DFT results

Compound & Space group & Case & experimental value & Method & Remark & Result \\
\hline
In2GaAlTe4 (1 0 0) surface & I-42m & 8.3 Å thick film & - & HSE06 & - & computed bandgap energy 0.8 eV \\
TiCl2 & R3m & sheet, 1 layer & - & r2SCAN+rVV10 & - & ionization potential (IP) 4.4 eV \\
orthorhombic W$_{5}$NbTa$_{3}$ & Imm2 & - & - & PBEsol & - & enthalpy of formation -0.1 eV atom⁻¹ \\
NiCuSn2 & Pmma & Zn substituting for Ni, 1 in 8 & - & GAM & - & DOS within ~0.4 eV of E$_{F}$ 0.455 states/eV per atom \\
rhombohedral Ga$_{6}$InAs$_{7}$ & R3m & neutral Ga vacancy (site 4 of 6), 42-atom supercell & - & r2SCAN & doubtful: the moment doesn't fit the electron count, so bands are partly filled on this k-mesh & computed E$_{gap}$ (HOMO-LUMO) 0.000 eV \\
orthorhombic CrCoMgS$_{4}$ & Imma & neutral S vacancy (next to 2 Co, 1 Cr and 1 Mg), 28-atom supercell & - & r2SCAN & doubtful: the moment doesn't fit the electron count, so bands are partly filled on this k-mesh & total spin magnetic moment of the cell 13.89 μ_B; largest atomic spin magnetic moment 2.882 μ_B \\
tetragonal Al$_{5}$Ni$_{2}$CoRu$_{2}$ & P4mm & - & - & MACE-MPA-0 (machine-learned potential) & - & enthalpy of formation -0.7 eV atom⁻¹ \\
monoclinic Cu$_{2}$RbCs$_{3}$As$_{2}$ & Pm & - & - & HSE06 & - & computed widest gap in the density of states around E$_{F}$ 1.607 eV; computed E$_{gap}$ (HOMO-LUMO) 1.607 eV \\
hexagonal Rh$_{6}$SrSbAs$_{3}$ & P$\bar{6}$m2 & neutral Rh vacancy (11-fold site), 33-atom supercell & - & HSE06 & - & DOS within ~0.4 eV of E$_{F}$ 0.360 states/eV per atom \\
Sc$_{2}$PTe$_{2}$ & - & substitutional Cl on the Te site in a sheet, 4.17% Cl substitution & - & SG4 & - & DOS within ~0.4 eV of E$_{F}$ 0.363 states/eV per atom \\
trigonal AlHgCsF$_{6}$ & P312 & neutral F self-interstitial, 27-atom supercell & - & DD-RSH-CAM & - & computed E$_{gap}$ (HOMO-LUMO) 5.817 eV; total spin magnetic moment of the cell 1 μ_B; largest atomic spin magnetic moment 0.740 μ_B \\
Zr3Ti3Au2 & Pmm2 & neutral Zr vacancy (site 2 of 2), 32-atom cell, from the pure elements & - & r2SCAN & - & E$_{f}$ 1.9 eV \\
tetragonal gadolinium cuprate(100) surface & I4/mmm & 3.9-Å-thick slab & - & r2SCAN+SOC & doubtful: it includes the strain energy of another functional's geometry & surface formation energy 1.2 J/m² \\
hexagonal AlAuTi(11$\bar{2}$0) surface & P6$_{3}$/mmc & 8.8-Å-thick slab & - & r2SCAN+D3(BJ)+SOC & doubtful: it includes the strain energy of another functional's geometry & surface formation energy 2.1 J/m² \\
Sc2Se & P-3m1 & - & - & r2SCAN & - & a 3.639 Å; unit-cell parameter c 5.961 Å \\
orthorhombic Pt$_{2}$GeSi & Pmc2$_{1}$ & neutral Pt vacancy (site 2 of 4), 32-atom supercell, referenced to the pure elements & - & PBEsol & - & E$_{f}$ 1.4 eV \\
monoclinic Co$_{4}$P$_{4}$TeSe$_{3}$ & Pc & - & - & HSE06 & - & mean interatomic distance between selenium and its 4 nearest neighbouring atoms 2.405 Å; mean interatomic distance between tellurium and its 4 nearest neighbouring atoms 2.451 Å \\
hexagonal Sc$_{3}$O & P6$_{3}$/mcm & neutral O vacancy, 24-atom supercell & - & LDA & - & DOS within ~0.4 eV of E$_{F}$ 1.227 states/eV per atom \\
stannite copper zinc germanium selenide & - & substitutional Na on the Cu site, 1-in-8 replacement & - & r2SCAN+SOC & doubtful: it includes the strain energy of another functional's geometry & substitution energy -1.0 eV \\
trigonal TiHfSe$_{2}$Te$_{2}$ & P$\bar{3}$m1 & - & - & r2SCAN+D3(BJ) & - & DOS within ~0.4 eV of E$_{F}$ 0.441 states/eV per atom \\
rhombohedral TiZrAs$_{2}$ & R3m & neutral As antisite on the Zr site, 28-atom supercell, referenced to the pure elements & - & vdW-DF-cx & doubtful: it includes the strain energy of another functional's geometry & E$_{f}$ 3.2 eV \\
NaCrSe2 & R3m & (11-20) surface, 9.3 Å film & - & r2SCAN+rVV10 & - & magnetic moment per atom 0.8 μB/atom \\
In & Im-3m & - & In (I4/mmm): volume = 26.14 Å³/atom (diffraction) & WC & - & average volume per atom 26 Å3/atom \\
CoGa2 & Cmcm & (001) surface, 6.9 Å film & - & r2SCAN & - & workfunction 4.5 eV \\